Calculated properties

| crystal | space group | system | measured | theory | remark | result |
|---|---|---|---|---|---|---|
| AgInPdRe | F-43m | fixed MnPdAgIn cell | - | MACE-MPA-0 (machine-learned potential) | without LO-TO splitting | ω_max(Γ) 159 1/cm |
| PtS4Ta | - | two-dimensional crystal, isotropic in-plane strain of +3% | - | GGA-PBE | doubtful | E(ε) − E(0) 16.86 meV per atom |
| WN | P-6m2 | on the lattice of TaN | - | GGA-PBE | without LO-TO splitting | ω_max(Γ) 413 1/cm |
| In4SeS3 | P-3m1 | P-3m1 order with 0% unlike pairs | - | optB88-vdW | - | theoretical band gap E_g 0.65 eV |
| Ba2HfO6Zr | P4/mmm | - | - | GGA-PBE | - | atomic volume 15.0 Å3/atom |
| CaSi2 | I41/amd | - | CaSi2 (P-3m1): volume = 22.25 Å³/atom (diffraction) | CHGNet 0.3.0 (machine-learned potential) | - | atomic volume 20.8 Å3/atom |
| O6PbSn5 | P4mm | (001)-plane biaxial strain: +3% | - | rev-vdW-DF2 | - | atomic volume 18.9 Å3/atom |
| ScNi3 | Pm-3m | - | - | PET-OMat-S (machine-learned potential) | - | G_H 66.86 GPa; E_VRH 174.0 GPa; elastic modulus C11 202.8 GPa; elastic modulus C12 117.4 GPa; elastic modulus C44 90.31 GPa; Hill-averaged Poisson ratio 0.301 |